DFT results

Compound, Space group, System, Theory, Remark, Result, measured
KErO2, R-3m, -, MS-B86bl, -, maximum local spin moment 2.861 μB, -
Cu2CrSbTe4, R-3m, 2 + 2 superlattice, DFT (PBEsol), -, maximum local spin moment 3.149 μB, -
Cs2MnCdBr6, P-3m1, "superlattice, 1/1 stacking", r2SCAN+rVV10, -, maximum local spin moment 4.597 μB, -
MnZnMo2O8, P2, 1 + 1 superlattice, AK13, -, maximum local spin moment 4.483 μB, -
Tm2PdPtSb2, P-4m2, 1 + 1 superlattice, HSE12, "doubtful: the cells may be in different spin or electronic states, so their differences needn't come from the stated change", maximum local spin moment 2.014 μB, -
MnPtSe2S2, P21/m, "superlattice, 2/2 stacking", HSE06 hybrid DFT, -, maximum local spin moment 3.688 μB, -
NpO2F2, -, "ultrathin sheet, bilayer, 0° twist, O atop O", r2SCAN+rVV10, -, maximum local spin moment 1.107 μB; interlayer binding energy of the bilayer 0.057 J m-2, -
ErVS4, I41/amd, -, DFT (PBEsol), -, maximum local spin moment 2.680 μB, -
CsGdSe2, R-3m, -, TASK, -, maximum local spin moment 6.773 μB, -
hexagonal Gd2O3, P-3m1, -, MVS, -, maximum local spin moment 6.751 μB, -
1T-MnSe2, P-3m1, -, HSE06 hybrid DFT, -, maximum local spin moment 3.776 μB, "MnSe2 (pyrite, Pa-3): ordered moment 5 μB (for Mn)"
GdIr3C, Pm-3m, -, DFT (PBEsol), -, maximum local spin moment 6.781 μB, -
Fe2MnPt2Ni, P4mm, -, HSE06 hybrid DFT, not the ground state, maximum local spin moment 4.080 μB, -
EuHCl, P4/nmm, -, r2SCAN meta-GGA, -, maximum local spin moment 6.577 μB, -
Y2Co3RuSi4, P-4m2, -, DFT (PBEsol), doubtful, maximum local spin moment 0.106 μB, -
Am2O2BrCl, P4mm, "superlattice, 1/1 stacking", LDA+U, -, maximum local spin moment 6.098 μB, -
wolframite-type MnWO4, -, -, optB88-vdW, not the ground state, maximum local spin moment 4.484 μB, "ordered moment 4.6 μB (for Mn, at a low temperature, by neutron powder diffraction, on a polycrystal)"
MoBO4, I-4, -, r2SCAN meta-GGA, -, maximum local spin moment 0.817 μB, -
wolframite-type MnMoO4, -, -, r2SCAN meta-GGA, -, maximum local spin moment 4.391 μB, -
Eu4Bi2O, I4/mmm, -, DFT (PBEsol), -, maximum local spin moment 6.638 μB, -
GdInO3, P3m1, "superlattice, 1/1 stacking", TASK, -, maximum local spin moment 6.739 μB, -
Dy2VAsO8, I-4m2, "superlattice, 1/1 stacking", r2SCAN meta-GGA, -, maximum local spin moment 4.922 μB, -
Gd2Ir3Rh3C2, R-3m, "superlattice, 1/1 stacking", HSE06 hybrid DFT, -, maximum local spin moment 6.881 μB, -
CrSCl, -, "sheet, two layers, turned 180°, Cl over Cr", LAK, -, maximum local spin moment 3.093 μB, -